PdNiGeSi (space group Pmm2) | LAK | density of states within about 0.4 eV of the Fermi level: 0.292 states/eV per atom
NiNbO4 (space group P2/c), (010) face, 10.9 Å thick film | r2SCAN meta-GGA | surface energy: 1.27 J/m2
tetragonal WSi2 (space group I4/mmm), Ga substituting for Si, under -0.5% of biaxial strain in the (001) plane, 10% Ga | DFT (PBEsol) | density of states within about 0.4 eV of the Fermi level: 0.209 states/eV per atom
ZrSnSe4, neutral Se vacancy (next to 2 Sn and 1 Zr) in a sheet, 36-atom cell, from the pure elements | PET-MAD-S 1.6 (machine-learned potential) | formation energy: 0.90 eV
Fe6SnBi (space group P-6m2) | r2SCAN meta-GGA | density of states within about 0.4 eV of the Fermi level: 0.479 states/eV per atom | spin polarisation near the Fermi level: -28.54 % | largest spin moment on one atom: 2.686 μB
rhombohedral elemental bismuth, (0001) face, 15.5 Å thick film | r2SCAN+D3(BJ) (remark: doubtful) | density of states within about 0.2 eV of the Fermi level: 0.092 states/eV per atom
BiSbSeTe2 (space group P2/m) | rev-vdW-DF2 | volume: 32.2 Å³/atom
CsKH2F4 (space group I422) | DFT (PBEsol) | electron effective mass: 0.52 m_e
hafnium(IV) selenide (space group P63/mmc) | PBE+D3(BJ) (remark: doubtful) | density of states within about 0.2 eV of the Fermi level: 0.153 states/eV per atom
PbSnSTe (space group R3m), (11-20) face, 4.3 Å thick film | DFT (PBEsol) | electron affinity: 3.51 eV
O3-NaCoO2 (space group R-3m), neutral O vacancy, 28-atom cell | DFT-LDA | calculated widest gap near the Fermi level: 0.685 eV | calculated gap between filled and empty levels: 0.685 eV
γ-lithium aluminium oxide, (001) face, 4.7 Å thick film | PW91 | electron affinity: 2.62 eV
Ti6AlTlN2 (space group Fm-3m) | DFT (PBE) | lattice constant a: 8.341 Å
YNi5 (space group P6/mmm) | DFT-LDA (remark: doubtful: it includes the strain energy of another functional's geometry) | formation energy: -0.32 eV/atom [measured: formation enthalpy -204.6 kJ/mol (298 K, experimental value quoted from Pasturel et al.)]
4H-stannic sulfide (space group P63mc), atomically thin sheet, 2L | PBE+D3(BJ) | mean distance to the nearest neighbour: 2.584 Å | height between the outermost atoms: 8.818 Å | mean spacing of the layers: 5.853 Å
Ga6TeSe3S2 (space group Cm), atomically thin sheet, 2L | HSE06@PBE | calculated band gap: 2.18 eV